First-principles data

Compound & Symmetry & Case & experiment & Theory & Electron work function [eV] \\
\hline
orthorhombic LaGeBi(1 1 1) surface & Cmcm, orthorhombic & - & - & r2SCAN+rVV10 & 3.69 \\
(110)-oriented perovskite-type PrRh3B surface & - & - & - & r²SCAN & 3.73 \\
orthorhombic HoFeCo(1 1 2) surface & Imma, orthorhombic & - & - & r²SCAN & 3.59 \\
monoclinic Ba$_{4}$GaO(1 1 $\bar{1}$) surface & P2$_{1}$/m, monoclinic & - & - & r²SCAN & 2.22 \\
CaGa2H2 & P-3m1 & (01-11) surface & - & r2SCAN+rVV10 & 4.01 \\
rhombohedral KSr$_{6}$(10$\bar{1}$0) surface & R$\bar{3}$, rhombohedral & - & - & r²SCAN & 2.53 \\
orthorhombic La$_{3}$Al$_{2}$(1 0 1) surface & Immm, orthorhombic & - & - & r²SCAN & 2.31 \\
Mo5Mn & P4/mmm & (201) surface & - & r²SCAN & 3.80 \\
hexagonal MgB$_{2}$(11$\bar{2}$2) surface & - & - & - & PBEsol & 3.88 \\
tetragonal Sm$_{2}$Pd$_{2}$In(2 0 1) surface & P4/mbm, tetragonal & - & - & r²SCAN & 3.43 \\
hexagonal MnRu$_{3}$(10$\bar{1}$0) surface & P6$_{3}$/mmc, hexagonal & - & - & r²SCAN & 4.61 \\
orthorhombic Er$_{2}$GeSi$_{2}$(1 2 1) surface & Immm, orthorhombic & - & - & r²SCAN & 3.47 \\
AuCu3-type YTl$_{3}$(2 1 1) surface & Pm$\bar{3}$m, cubic & - & - & r²SCAN & 3.70 \\
tetragonal V$_{6}$AlGe(3 1 2) surface & P4/mmm, tetragonal & - & - & r²SCAN & 4.13 \\
2H-NbSe2 & P63/mmc & (0001) surface & NbSe2 (P63/mmc): work function = 5.9 eV & r2SCAN+rVV10 & 5.77 \\
Ir3Ni2Tb & P6/mmm & (11-21) facet, no spin & - & r²SCAN & 4.66 \\
β-MoB2 & R-3m & (01-15) surface & - & r²SCAN & 4.42 \\
ScTi2N2 & Immm & (105) surface & - & r²SCAN & 2.95 \\
monoclinic V$_{5}$C$_{2}$(0 2 1) surface & C2/m, monoclinic & - & - & r²SCAN & 3.55 \\
orthorhombic Pt$_{2}$Ge$_{3}$(0 0 1) surface & Pnma, orthorhombic & - & - & r²SCAN & 4.65 \\
Ru2Si & Pnma & (210) surface & - & r2SCAN+rVV10 & 4.95 \\
monoclinic Ti$_{3}$Nb$_{2}$Mo(0 1 0) surface & C2/m, monoclinic & - & - & r²SCAN & 4.45 \\
monoclinic Y$_{6}$BeSe$_{5}$(0 1 0) surface & C2/m, monoclinic & - & - & r²SCAN & 2.71 \\
gamma''-NbNi$_{3}$(1 1 0) surface & - & without spin polarization & - & r²SCAN & 4.58 \\